First-principles data

AgLiHgSiTe₄ (I4̄); DFT-r2SCAN (remark: doubtful); hole conductivity effective mass (directional harmonic mean) 0.297 m_0
VRu (P4/mmm); DFT-r2SCAN; volume 13 Å3/atom [expt.: volume = 13.55 Å³/atom (diffraction)]
HfPtSe3Te (P3m1), +1.5% biaxial strain in the (0001) plane; LDA (VWN); DOS near EF (about ±0.2 eV) 0.165 states/eV per atom
BAs (P63/mmc); PET-OMat-S (machine-learned potential); volume 13 Å3/atom [expt.: BAs (F-43m): volume = 13.63 Å³/atom (diffraction)]
Mg₃CdZn₂S₆ (P3m1); TM; theoretical band gap 2.0 eV
TiRhCuGa (F4̄3m), ε_biax = +1.2% in the (111) plane; DFT-r2SCAN; theoretical band gap 0.0 eV
VNi₂Ga₃ (P4/mmm); DFT-r2SCAN; DOS near EF (about ±0.4 eV) 0.481 states/eV per atom; maximum zone-centre vibrational frequency of the computational cell 315.4 cm-1
hcp elemental ruthenium (P6₃/mmc); DFT-r2SCAN; K0 341 GPa [expt.: bulk modulus = 320.8 GPa (298 K, isothermal)]
Ca₂SF₂ (P3̄m1); DFT (LDA); volume 16 Å3/atom
WBiO₄ (Pnc2); HSE12s; volume 15 Å3/atom
Ga₂SeS₂ (Cm); evGW@r²SCAN; theoretical band gap 2.7 eV
AgSnGaF₆ (P312), ε_biax = -3% in the (112̄0) plane; DFT-PBEsol; energy relative to the unstrained structure 1.313 meV/atom; average in-plane stress (tensile positive) -0.429 GPa
N (C2221), at 1 GPa; rVV10 (remark: doubtful: two programs disagree under rVV10); volume 17 Å3/atom
zirconium(IV) selenide (ZrSe₂) (Pbca); TASK; theoretical smallest direct gap 1.377 eV [expt.: ZrSe2 (P-3m1): smallest direct gap = 1.61 eV]
Ga₇P₅As₂ (R3m); HSE03; theoretical band gap 1.8 eV
Ga₃AlN₂SbP (Cm); DFT-PBEsol (remark: doubtful: the cell and its end members may not have kept one structure); ΔE_mix vs. Cmm2 Ga₃AlN₂P₂ and Cmm2 Ga₃AlN₂Sb₂ 72.58 meV/atom